Calculated properties

- lanthanum arsenate (LaAsO₄) (space group No. 141), at 12 GPa: LDA (remark: doubtful) shortest As nearest-neighbour distance 1.682 Å, d_max from As to its first coordination shell 1.682 Å
- PdTe2 (space group Pa-3): rev-vdW-DF2 E_f -0.29 eV per atom [measured: PdTe2 (P-3m1): formation enthalpy = -75.75 kJ/mol (298.15 K, solution calorimetry)]
- AgCu₂Al₃O₆ (space group No. 12), under biaxial strain of -1.5% in the (001) plane, other dimensions fixed: PET-OMAD-S (machine-learned potential) strain-induced change in total energy 5.910 meV per atom, mean biaxial stress (tension positive) -6.364 GPa
- MnZn₅Te₆ (space group No. 156): PBE E_f -0.39 eV per atom
- ordered Sn₀.₂₅Si₀.₇₅ (space group No. 146): PBE calculated direct band gap 0.388 eV
- thallium indium diselenide (TlInSe₂) (space group No. 140): LDA G_H 17.22 GPa, modulus of elasticity (Hill average) 44.61 GPa, elastic stiffness c11 55.03 GPa, elastic stiffness c12 22.08 GPa, elastic stiffness c13 22.92 GPa [measured: C11 = 42.11 GPa (single crystal, ultrasonic pulse-echo overlap), C12 = 12.59 GPa (single crystal, ultrasonic pulse-echo overlap), C13 = 8.93 GPa (single crystal, ultrasonic pulse-echo overlap)]
- α-silicon nitride, +1.6% strain applied along the [0001] axis: PBEsol average strain perpendicular to the loading direction -0.368 %
- ordered HgSe₀.₂₅Te₀.₇₅ (space group No. 115): PBEsol cell volume per atom 33.2 A^3/atom
- niobium-tin (Nb₃Sn) (space group No. 221), (111) in-plane biaxial strain of -0.5%: PW91 cell volume per atom 18.9 A^3/atom [measured: unstrained Nb3Sn (Pm-3n): volume = 18.42 Å³/atom (diffraction)]
- Ba₂MnVSb₄ (space group No. 119): PBEsol (remark: not the ground state) cell volume per atom 28.5 A^3/atom
- Pt₁₀HgPbSi₂ (space group No. 47): LDA (remark: doubtful: it includes the strain energy of another functional's geometry) E_f -0.38 eV per atom
- magnesium peroxide (MgO₂) (space group No. 166): RPBE E_f -1.49 eV per atom [measured: MgO2 (Pa-3): formation enthalpy = -148.9 kcal/mol (298 K)]
- Ruddlesden-Popper Sr2TiO4 (space group I4/mmm), at 8 GPa: GLLB-SC (remark: doubtful) orientationally averaged effective hole mass (harmonic average) 1.785 m₀
- In3GaP4 (space group R3m), +3% uniaxial strain along [0001]: GFN1-xTB (tight binding) strain-induced change in total energy 6.959 meV per atom, uniaxial stress σ (positive in tension) 2.980 GPa
- Sc3AlN4 (space group Cmmm), +1% uniaxial strain along [001]: LDA cell volume per atom 10.3 A^3/atom
- CdSn₃Cu₂O₆ (space group No. 99), (001) in-plane biaxial strain of -2.25%: LDA DOS near E_F (about ±0.4 eV) 0.226 states/eV per atom, largest single-site spin moment (m_max) 0.000 Bohr magnetons